Simulation summary

When unstrained SiC (15R, R3m) is measured, the highest zone-centre phonon is 965 cm⁻¹ (Raman). Calculations on 15R-SiC (space group R3m) (+1.6% uniaxial strain along [11-20]) with SevenNet-l3i5 (machine-learned potential) (remark: without LO-TO splitting) yield a highest zone-center phonon of 893 cm⁻¹.
Calculations on Sn3Pb5O12 (space group P1) (-0.5% biaxial strain in the (001) plane) with MACE-MPA-0 (machine-learned potential) yield an energy relative to the unstrained cell of 0.363 meV/atom and a mean in-plane stress, positive in tension of -0.748 GPa.
With AK13, we obtain for Cd2Zn3S4Se (space group No. 160) an electron effective mass of 0.27 electron masses.
Calculations on Sc2HfZn (space group No. 123) with DFT-HSE06 yield a density of states within about 0.2 eV of the Fermi level of 0.652 states/eV per atom, a mean Fermi velocity of 3.137 10⁵ m/s, a shear modulus (Hill average) of 54.66 GPa, a Young's modulus (Hill average) of 133.4 GPa, an elastic constant C11 of 151.7 GPa and an elastic constant C12 of 25.55 GPa.
In experiments on Ca4Sb2O (I4/mmm), the volume is 25.53 Å³/atom (diffraction). With DFT-r2SCAN, we obtain for anti-Ruddlesden-Popper Ca4Sb2O a volume of 25.5 Å³ per atom.
With vdW-DF2, we obtain for InSe (space group No. 12) a lowest optical phonon at the zone centre (negative if imaginary) of 52.81 cm⁻¹.
Calculations on FeSi (space group No. 221) (-2% biaxial strain in the (110) plane) with DFT-HSE06 yield a lowest optical phonon at the zone centre (negative if imaginary) of 296.8 cm⁻¹.
In experiments on SnO2 (rutile, P42/mnm), the band gap is 3.8 eV (powder, UV-vis-NIR diffuse reflectance). With GW (G0W0@HSE06), we obtain for SnO2 (space group Fddd) a calculated band gap of 3.96 eV.
With DFT-r2SCAN, we obtain for Si7C (space group No. 25) (remark: without LO-TO splitting) a highest zone-center phonon of 700 cm⁻¹.
Calculations on Al5PAs2Sb2 (space group No. 44) with r²SCANh yield a calculated band gap of 1.74 eV.
Calculations on CoPdNi2N (space group No. 123) with DFT-PBEsol yield a magnetic moment of 0.57 μB per atom.
With DFT-r2SCAN, we obtain for Pb2Sn2HgSe5 (space group No. 8) (on the lattice of Pb2Sn2HgS5) (remark: without LO-TO splitting) a highest zone-center phonon of 227 cm⁻¹.
Calculations on Pb4S2SeTe (space group No. 99) (+3% uniaxial strain along [100]) with PET-OMAD-S (machine-learned potential) yield an energy relative to the unstrained cell of 2.973 meV/atom and a uniaxial stress, positive in tension of 1.129 GPa.
With DFT-HSE06, we obtain for Zn6S2Te3Se (space group No. 1) a calculated band gap of 2.16 eV.
With DFT-r2SCAN, we obtain for Sr2Sc2Si2O (space group No. 139) a density of 3.555 g/cm³, a mean distance to the nearest neighbour of 2.563 Å, a lattice constant a of 4.397 Å, a lattice constant c of 16.30 Å and a mean distance from the Sr site to its first shell of neighbours of 2.772 Å.
With HLE16, we obtain for Mg2SiTe2Se2 (space group No. 42) a mean electronic relative permittivity of 4.466 and a long-wavelength refractive index (mean over directions) of 2.113.